Calculated properties

Q: What does r2SCAN+rVV10 give for Nb2WMoCo8 (space group P3m1) (remark: doubtful: a missing or small moment may come from starting with too little spin, or none)?
A: The mean atomic volume is 12.0 Å³/atom.

Q: What does PBEsol give for AuAg (space group P4/nmm)?
A: The mean atomic volume is 16.9 Å³/atom.

Task: estimate the PET-OMat-S (machine-learned potential) result for CuInSnTeSe3 (space group P1) (uniaxial strain ∥ [010]: -1.2%).
Answer: mean atomic volume 29.0 Å³/atom

Task: estimate the PBEsol result for silicon diselenide (space group C2/m).
Answer: mean atomic volume 20.4 Å³/atom
When SiSe2 (Ibam) is measured, the volume is 28.28 Å³/atom (diffraction).

Task: estimate the r2SCAN result for ordered Ba0.25Sr0.5Ca0.25MgCd2Co (space group I4/mmm).
Answer: mean atomic volume 24.3 Å³/atom

Q: What does MACE-MPA-0 (machine-learned potential) give for CaScCu2Ge2 (space group P-3m1)?
A: The mean atomic volume is 18.6 Å³/atom.

Q: What does PBEsol give for Co2AgCu3 (space group P4/mmm)?
A: The mean atomic volume is 12.0 Å³/atom.

Q: What does PET-MAD-S 1.6 (machine-learned potential) give for TiNbSn2As2 (space group P4mm) (biaxially strained by +1.5% in the (001) plane)?
A: The mean atomic volume is 20.4 Å³/atom.

Task: estimate the PBEsol result for Ga7P2Bi4Sb (space group R3m).
Answer: mean atomic volume 27.7 Å³/atom

Q: What does r2SCAN+D3(BJ) give for WCl3Br (space group C2/m) (at 0.5 GPa)?
A: The mean atomic volume is 23.8 Å³/atom.

Task: estimate the LDA result for sodium hexafluoroiridate(IV) (space group P-31m) (at 10 GPa) (remark: doubtful: it relaxed to a cell whose proportions differ from the given one's by over 8%).
Answer: mean atomic volume 10.8 Å³/atom

Task: estimate the PBEsol result for Zn2CdO3 (space group Cmc21).
Answer: mean atomic volume 13.0 Å³/atom

Q: What does PBEsol give for SnGeAs2 (space group I-42d)?
A: The mean atomic volume is 23.9 Å³/atom.

Task: estimate the SevenNet-0 (machine-learned potential) result for cubic PbHfO3 (space group Pm-3m).
Answer: mean atomic volume 14.4 Å³/atom
When PbHfO3 (Pbam) is measured, the volume is 13.97 Å³/atom (diffraction).

Task: estimate the PET-MAD-S 1.6+D3(BJ) (machine-learned potential) result for KNaLiCu3P2 (space group R3m).
Answer: mean atomic volume 17.9 Å³/atom

Task: estimate the HSE06 result for AgCrTe2 (space group R-3m).
Answer: mean atomic volume 29.1 Å³/atom